Calculations on TiRuIrAl (space group P4mm) (+2% uniaxial strain along [110]) with PET-OMat-S (machine-learned potential) (remark: without LO-TO splitting) yield an ω_max(Γ) of 395 cm⁻¹.

With EAM (force field), we obtain for gamma-TiAl (space group P4/mmm) (9 GPa) (remark: without LO-TO splitting) an ω_max(Γ) of 468 cm⁻¹.

Calculations on Cd₃Se₂Te (space group I4/mmm) with PET-OMat-S (machine-learned potential) (remark: without LO-TO splitting) yield an ω_max(Γ) of 136 cm⁻¹.

With rev-vdW-DF2, we obtain for GeSSe (space group C2/m) (remark: without LO-TO splitting) an ω_max(Γ) of 330 cm⁻¹.

With PBE+D3(BJ), we obtain for trigonal Te (space group P3121) (remark: without LO-TO splitting) an ω_max(Γ) of 126 cm⁻¹. In experiments on it, the highest zone-centre phonon is 141 cm⁻¹ (Raman at room temperature).

Calculations on ordered Al₀.₅Ga₀.₅P (space group P4̄m2) (under uniaxial strain of -1.5% in the [110] direction) with PET-OMAD-S (machine-learned potential) (remark: without LO-TO splitting) yield an ω_max(Γ) of 428 cm⁻¹.

Calculations on CdCl₂ (space group Pnnm) with DFT-PBEsol (remark: without LO-TO splitting) yield an ω_max(Γ) of 275 cm⁻¹.

With PBE+D3(BJ), we obtain for corderoite (Hg3S2Cl2) (space group I213) (at 2 GPa) (remark: without LO-TO splitting) an ω_max(Γ) of 301 cm⁻¹.

With GFN1-xTB (tight binding), we obtain for rhombohedral MoS₂ (+0.75% biaxial strain parallel to (0001)) (remark: doubtful: it relaxed to a cell whose proportions differ from the given one's by over 8%; without LO-TO splitting) an ω_max(Γ) of 398 cm⁻¹. In experiments on unstrained MoS2 (P63/mmc), the highest zone-centre phonon is 470 cm⁻¹ (300 K, infrared reflectivity).

Calculations on CsLiMoSe₄ (space group F4̄3m) with DFT-PBEsol (remark: without LO-TO splitting) yield an ω_max(Γ) of 360 cm⁻¹.

With DFT-r2SCAN, we obtain for SnO2 (space group C2221) (remark: without LO-TO splitting) an ω_max(Γ) of 948 cm⁻¹. In experiments on SnO2 (rutile, P42/mnm), the highest zone-centre phonon is 782 cm⁻¹ (single crystal, B2g).

Calculations on Hf2GeSiS2 (space group P-4m2) with PET-OMat-S (machine-learned potential) (remark: without LO-TO splitting) yield an ω_max(Γ) of 317 cm⁻¹.

With PET-MAD-S 1.6 (machine-learned potential), we obtain for Pb₅Ge₂Si₅ (space group Pmm2) (remark: without LO-TO splitting) an ω_max(Γ) of 412 cm⁻¹.

With MACE-MPA-0 (machine-learned potential), we obtain for SrAl₂B₂S₇ (space group R32) (remark: without LO-TO splitting) an ω_max(Γ) of 786 cm⁻¹.

Calculations on Al5P3As2 (space group R3m) (+2% uniaxial strain along [0001], other dimensions held) with DFT-PBE (remark: without LO-TO splitting) yield an ω_max(Γ) of 433 cm⁻¹.

Calculations on a two-dimensional (2D) nanosheet of C (uniaxial strain εxx = -3%, x ∥ shortest lattice vector) with DFT (LDA) (remark: without LO-TO splitting) yield an ω_max(Γ) of 1683 cm⁻¹.

Calculations on ordered AlAs₀.₅Sb₀.₅ (space group P3m1) with DFT-PBEsol (remark: without LO-TO splitting) yield an ω_max(Γ) of 354 cm⁻¹.

With GFN1-xTB (tight binding), we obtain for In₄P₂AsSb (space group P4̄m2) (-0.75% biaxial strain parallel to (001)) (remark: without LO-TO splitting) an ω_max(Γ) of 338 cm⁻¹.

Calculations on linnaeite (Co₃S₄) (+2.25% biaxial strain parallel to (001)) with DFT-r2SCAN (remark: without LO-TO splitting) yield an ω_max(Γ) of 399 cm⁻¹. Experimentally, Co3S4 (cubic thiospinel, Fd-3m) has a highest zone-centre phonon of 389 cm⁻¹ (film, Raman spectroscopy).

Calculations on AlCl₃ (space group C2/m) with PBE+D3(BJ) (remark: without LO-TO splitting) yield an ω_max(Γ) of 442 cm⁻¹.

Calculations on chalcopyrite CdGeAs2 (space group I-42d) with MACE-MPA-0 (machine-learned potential) (remark: without LO-TO splitting) yield an ω_max(Γ) of 232 cm⁻¹. In the lab, it shows a highest zone-centre phonon of 273.7 cm⁻¹ (room-temperature micro-Raman).

With SevenNet-0+D3(BJ) (machine-learned potential), we obtain for LaSi₂TaO₈ (space group I4̄m2) (remark: without LO-TO splitting) an ω_max(Γ) of 1034 cm⁻¹.

With BKS (force field), we obtain for alpha-cristobalite SiO₂ (space group P4₁2₁2) (remark: without LO-TO splitting) an ω_max(Γ) of 1235 cm⁻¹. When it is measured, the highest zone-centre phonon is 1196 cm⁻¹ (powder, infrared spectroscopy).

With DFT-PBE, we obtain for LuAg₂ (space group I4/mmm) (remark: without LO-TO splitting) an ω_max(Γ) of 132 cm⁻¹.

Calculations on MgI₂ (space group R3̄m) with DFT (LDA) (remark: without LO-TO splitting) yield an ω_max(Γ) of 270 cm⁻¹.

With DFT (LDA), we obtain for Pb₃SSeTe (space group P3m1) (remark: without LO-TO splitting) an ω_max(Γ) of 201 cm⁻¹.

With MACE-MPA-0 (machine-learned potential), we obtain for PbMgO₂ (space group P4/nmm) (remark: doubtful: it relaxed to a cell whose proportions differ from the given one's by over 8%; without LO-TO splitting) an ω_max(Γ) of 489 cm⁻¹.

Calculations on LuSc4N5 (space group I4/m) with DFT-PBEsol (remark: without LO-TO splitting) yield an ω_max(Γ) of 566 cm⁻¹.

With MACE-MPA-0 (machine-learned potential), we obtain for SiWO₅ (space group I4mm) (remark: without LO-TO splitting) an ω_max(Γ) of 1000 cm⁻¹.

With GFN1-xTB (tight binding), we obtain for InB3N4 (space group P-43m) (remark: without LO-TO splitting) an ω_max(Γ) of 892 cm⁻¹.

With SevenNet-0 (machine-learned potential), we obtain for Sr2Zr2O3Se3 (space group Pmmm) (remark: without LO-TO splitting) an ω_max(Γ) of 804 cm⁻¹.

With DFT-PBEsol, we obtain for PTaO₄ (space group Cmmm) (under uniaxial strain of +1% in the [010] direction) (remark: without LO-TO splitting) an ω_max(Γ) of 795 cm⁻¹.